Computed values

At the r2SCAN level, the (001) facet of Hf6MnZn5 [Immm, orthorhombic] (13.7 Å film) shows an average distance from each atom to its closest neighbor of 2.751 Å, a distance between the top and bottom atomic planes of the slab of 12.14 Å and a shortest interatomic distance d_min of 2.637 Å.

According to SCAN+rVV10, Ti6Ag5Au3 [Amm2] (remark: doubtful: it includes the strain energy of another functional's geometry) has a formation energy per atom of -0.30 eV per atom.

At the BLYP level, the (110) facet of PbClBr [Pnma, orthorhombic] (5.9 Å film) shows an electron affinity (EA) of 3.08 eV.

According to r2SCAN, a (100)-oriented film of LaAu2ZnAl (about 8 Å thick) has a DOS near E_F (about ±0.2 eV) of 0.742 states/eV per atom.

According to r2SCAN, NaAuGe [Imm2, orthorhombic] has an a of 4.427 Å, a b of 7.234 Å and a cell length c of 7.548 Å. As measured, it has a = 4.422, b = 7.238, c = 7.531 Å (single crystal, single-crystal X-ray diffraction, on the paper's own axes).

At the HISS level, a neutral Ga interstitial in TaZn2Ga4 [I4/mmm] (28-atom cell) shows a DOS near E_F (about ±0.4 eV) of 0.282 states/eV per atom.

At the r2SCAN level, the (001) facet of ScAgSe2 [P212121, orthorhombic] (19.6 Å film) shows a computed smallest direct gap of 1.123 eV.

At the LDA level, B substituting for N (site 1 of 2) in Y5ZrN6 [C2/m] (1 in 18) (remark: doubtful: it includes the strain energy of another functional's geometry) shows a substitutional energy of 5.53 eV.

At the r2SCAN level, Ni5Pd3B4 [Cm, monoclinic] shows a DOS near E_F (about ±0.4 eV) of 0.426 states/eV per atom.

According to vdW-DF3-opt2, Zn incorporated on the Al sublattice (Zn(Al)) (next to 4 N) in Al3N2As [P63mc, hexagonal] (1 in 24) has a DOS near E_F (about ±0.4 eV) of 0.090 states/eV per atom.

According to PET-MAD-S 1.6 (machine-learned potential), a neutral B interstitial defect (B(i)) in LaIr3Zn2 [P6/mmm, hexagonal] (36-atom cell, from the pure elements) has a formation energy E_f of -0.17 eV.

At the r²SCAN+D3(BJ)-ATM level, Cd3Zn4O7 [Cm, monoclinic] shows a computed maximum gap around the Fermi energy of 0.503 eV and a computed occupied-unoccupied gap of 0.503 eV.

At the r2SCAN level, the (101) facet of Rh2PdSi2 [P4/mbm, tetragonal] (10.3 Å film) shows a WF of 4.73 eV.

At the PET-MAD-S 1.6 (machine-learned potential) level, Sc5GeTe4 [I4/m, tetragonal] shows an elastic stiffness c44 of 24.92 GPa, a Hill-averaged Poisson ratio of 0.268, a v_L (polycrystal) of 4.480 km/s, a transverse sound velocity v_t of the polycrystalline aggregate of 2.523 km/s and a Debye temperature from elastic constants of 287.1 K.

According to PBEsol, Li incorporated on the Mg sublattice (Li(Mg)) (next to 2 Au, 8 Mg and 2 Pd) in Mg8PdAu2 [Immm, orthorhombic] (1 in 32) has a substitutional energy of -0.15 eV.

According to r²SCAN+rVV10, the (101) facet of MgPd5Ag4 [P4/mmm, tetragonal] (12.3 Å film) has a γ_surf of 1.78 J/m2.

According to r2SCAN, a neutral Zr-on-As antisite in ZrIrAs [Imm2] (24-atom cell) has an average displacement of first-nearest-neighbor atoms away from the defect site of -0.016 Å and a maximum host-atom displacement of 0.382 Å.

According to PBEsol, the (100) facet of GdScGe [I4/mmm, tetragonal] (6.3 Å film) has a WF of 3.43 eV.

At the HISS level, the (11-20) facet of PdNiF6 [R-3, rhombohedral] (4.9 Å film) shows a VBM depth below vacuum of 11.45 eV.

According to PET-OMat-S (machine-learned potential), the (001) facet of LiBeN [P21/c, monoclinic] (11.8 Å film) has a γ_surf of 2.41 J/m2.

At the r²SCAN+SOC level, Si substituting for C (next to 3 Ta and 3 Ti) in TiTa5Al2C4 [P-3m1] (25% Si) shows a DOS near E_F (about ±0.4 eV) of 0.355 states/eV per atom.

At the r²SCAN+SOC level, the (100) facet of IrPd3 [I4/mmm, tetragonal] (3.9 Å film) (remark: doubtful: it includes the strain energy of another functional's geometry) shows a γ_surf of 1.91 J/m2.

According to PBEsol, In substituting for Mg (14-fold site) in Mg4Zn3 [P6/mmm] (1 in 24) has a DOS near E_F (about ±0.4 eV) of 0.321 states/eV per atom.

According to r²SCAN+SOC, a neutral Al-on-C antisite (Al(C)) in AlNbCN [P3m1, trigonal] (36-atom cell) has a DOS near E_F (about ±0.4 eV) of 0.369 states/eV per atom.